Calculated properties

GaBAsSb (Pmm2) was studied in DFT-r2SCAN (remark: without LO-TO splitting), where its top zone-centre optical mode equals 567 cm-1. Within PBEsol+D3(BJ), BeS (P-3m1) (-2% equibiaxial strain in (0001)) (remark: without LO-TO splitting) is found to have a top zone-centre optical mode of 648 cm-1. Ni2PtMn (P4/mmm) was studied in DFT-r2SCAN (remark: without LO-TO splitting), where its top zone-centre optical mode equals 262 cm-1. beta-C2H2O4 was studied in HSE06+D3(BJ) (remark: without LO-TO splitting), where its top zone-centre optical mode equals 3028 cm-1. K2NiF4-type Ba2SnO4 (+3% [001]/[100] shear strain) was studied in PBEsol0 (remark: without LO-TO splitting), where its top zone-centre optical mode equals 639 cm-1. Within DFT-PBEsol, Hf2As3S (P4mm) (remark: without LO-TO splitting) is found to have a top zone-centre optical mode of 269 cm-1. Mn2CoIn (F-43m) (-0.5% equibiaxial strain in (111)) was studied in DFT-PBEsol (remark: not the ground state; without LO-TO splitting), where its top zone-centre optical mode equals 260 cm-1. SnS2 (R-3m) (+4.5% uniaxial strain along [1-100]) was studied in r2SCAN+D3(BJ) (remark: without LO-TO splitting), where its top zone-centre optical mode equals 351 cm-1. Experiment gives unstrained SnS2 (P-3m1) a highest zone-centre phonon of 339 cm⁻¹ (single crystal, room-temperature far-infrared reflectivity). Within DFT-PBEsol, HfTiSnO6 (P312) (at 4.5 GPa) (remark: without LO-TO splitting) is found to have a top zone-centre optical mode of 733 cm-1. In5AsSb4 (I-4) was studied in SevenNet-0 (machine-learned potential) (remark: without LO-TO splitting), where its top zone-centre optical mode equals 181 cm-1. Within PET-OMAD-S (machine-learned potential), ScNiAl2 (Cmcm) (remark: without LO-TO splitting) is found to have a top zone-centre optical mode of 365 cm-1. Within DFT (LDA), AgInSe2 (R-3m) (remark: without LO-TO splitting) is found to have a top zone-centre optical mode of 171 cm-1. In the lab, AgInSe2 (I-42d) shows a highest zone-centre phonon of 219 cm⁻¹ (single crystal, polarised far-infrared reflectivity at room temperature). Within Stillinger-Weber (force field), ordered HgSe0.75Te0.25 (Cm) (remark: without LO-TO splitting) is found to have a top zone-centre optical mode of 211 cm-1. 3R-ScCuO2 was studied in rigid-ion Morse (force field) (remark: without LO-TO splitting), where its top zone-centre optical mode equals 823 cm-1. Within SevenNet-0 (machine-learned potential), SrMgAu2Al2 (P-3m1) (remark: without LO-TO splitting) is found to have a top zone-centre optical mode of 266 cm-1. Ag3PS4 (Pmn21) ((001) plane strained biaxially by +1.5%, remaining dimensions unchanged) was studied in DFT-PBEsol (remark: without LO-TO splitting), where its top zone-centre optical mode equals 506 cm-1. KRbAl2Te4 (P2/m) was studied in DFT-PBEsol (remark: without LO-TO splitting), where its top zone-centre optical mode equals 362 cm-1. Within DFT-HSE06, Ta2CoRu5 (I4/mmm) (at 6 GPa) (remark: without LO-TO splitting) is found to have a top zone-centre optical mode of 265 cm-1. Within DFT-PBEsol, Sr2Ru4Ge2AsP (Amm2) ((100) plane strained biaxially by +2%, remaining dimensions unchanged) (remark: without LO-TO splitting) is found to have a top zone-centre optical mode of 375 cm-1. LiNbO3 (P4mm) was studied in DFT-r2SCAN (remark: without LO-TO splitting), where its top zone-centre optical mode equals 776 cm-1. Experiment gives LiNbO3 (R-3) a highest zone-centre phonon of 738 cm⁻¹ (powder, Raman scattering). Within DFT-PBEsol, Zn2Ge2Bi3As (C2) (fixed Zn2Sn2Bi3As cell) (remark: without LO-TO splitting) is found to have a top zone-centre optical mode of 198 cm-1. Within DFT-PBEsol, BeIn2SnAs2P2 (C2) (at 1 GPa) (remark: without LO-TO splitting) is found to have a top zone-centre optical mode of 556 cm-1. ScAgCuCd (F-43m) was studied in DFT-PBEsol (remark: without LO-TO splitting), where its top zone-centre optical mode equals 219 cm-1. Ca2InSbO6 (C2/m) (+1.6% equibiaxial strain in (100)) was studied in DFT-PBEsol (remark: without LO-TO splitting), where its top zone-centre optical mode equals 689 cm-1. BeAg2TiSe4 (I-4) (at 2 GPa) was studied in CAM-B3LYP (remark: without LO-TO splitting), where its top zone-centre optical mode equals 458 cm-1. Within DFT-PBEsol, BaNiSn3 (I4mm) (remark: without LO-TO splitting) is found to have a top zone-centre optical mode of 206 cm-1. Within DFT-r2SCAN, MgCdTe2 (P-4m2) (-1.5% biaxial strain in the (001) plane) (remark: without LO-TO splitting) is found to have a top zone-centre optical mode of 264 cm-1. Within DFT-PBEsol, Al2NP (Pmn21) (-2% equibiaxial strain in (001)) (remark: without LO-TO splitting) is found to have a top zone-centre optical mode of 654 cm-1. BaMgS2O8 (R-3) (+2.4% biaxial strain in the (10-10) plane) was studied in DFT-PBEsol (remark: without LO-TO splitting), where its top zone-centre optical mode equals 1133 cm-1. Within DFT-PBEsol, Ga4C3 (R-3m) (remark: without LO-TO splitting) is found to have a top zone-centre optical mode of 673 cm-1. 4H-SiC was studied in DFT (LDA) (remark: without LO-TO splitting), where its top zone-centre optical mode equals 918 cm-1. Experiment gives SiC (3-layer polytype, F-43m) a highest zone-centre phonon of 795 cm⁻¹ (Raman). Within PET-OMAD-S (machine-learned potential), Pb3Zn2SeTe4 (R3m) (remark: without LO-TO splitting) is found to have a top zone-centre optical mode of 195 cm-1.